Calculated properties

Cs2ZrCl6 (Fm-3m), (110) surface, 14.6 Å film by HSE => theoretical smallest direct gap 5.066 eV; vs expt.: Cs2ZrCl6 (Fm-3m): optical gap = 4.77 eV (nanostructure, UV-visible absorption onset)
(001) scheelite-type scandium vanadate surface (I4_1/a, #88), 10.5 Å thick film by r²SCAN => theoretical smallest direct gap 2.784 eV; vs expt.: bulk ScVO4 (I41/amd): optical gap = 3.49 eV (77 K, lowest band of the luminescence excitation spectrum)
(110) calcium metavanadate surface (C2/c, #15), 14.0 Å thick film by HSE => theoretical smallest direct gap 4.630 eV
cassiterite (tin dioxide), (101) slab, 8.0 Å thick film by HSE => theoretical smallest direct gap 2.280 eV; vs expt.: bulk SnO2 (P42/mnm): band gap = 3.5 eV (approximate)
(100) GeHgSe surface (P2_1/m, #11), 3.9 Å thick film by HISS+SOC => theoretical smallest direct gap 1.919 eV
Ga6SbAs5 (P31m), (10-10) surface, 18.2 Å film by GGA-PBEsol => theoretical smallest direct gap 0.702 eV
(010) Se2TeZn3 surface (Cc, #9), 18.4 Å thick film by r²SCAN => theoretical smallest direct gap 2.010 eV
BiSbTe3 (P2_1/m, #11) by rev-vdW-DF2 => theoretical smallest direct gap 0.158 eV
BaAg2HfSe4 (I222) by GW (G0W0 from r2SCAN) => theoretical smallest direct gap 2.168 eV
ordered In0.25Al0.75As (P3m1, #156) by GLLB-SC => theoretical smallest direct gap 1.968 eV
Cl6Cu2Sn (R-3, #148), nanosheet, 2-layer slab by HSEsol => theoretical smallest direct gap 2.344 eV
(101) ordered In0.5Ga0.5Te surface (I4/mcm, #140), 7.8 Å thick film by HISS => theoretical smallest direct gap 1.087 eV
MgZnSSe (P63mc), (10-10) surface, 3.5 Å film by N12-SX => theoretical smallest direct gap 3.897 eV
CsSrBr3 (R-3), (11-20) surface, 8.1 Å film by sX-LDA => theoretical smallest direct gap 4.889 eV
(111) Cs2I6Po surface (Fm-3m, #225), 20.3 Å thick film by HSEsol => theoretical smallest direct gap 2.490 eV
(010) tellurium dioxide surface (Fdd2, #43), 10.6 Å thick film by r2SCAN+D4 => theoretical smallest direct gap 3.880 eV; vs expt.: bulk TeO2 (alpha-TeO2 (paratellurite), P41212): smallest direct gap = 3.79 eV (powder, diffuse reflectance spectroscopy)